DFT (PBEsol) gives NaTaAs2 (I-42d) a single-crystal elastic constant C44 of 1.68 GPa. r²SCAN+rVV10 predicts that cobalt triantimonide (Im-3) has an atomic volume of 22.9 Å³ per atom. In the lab, it shows a volume of 23.69 Å³/atom (diffraction).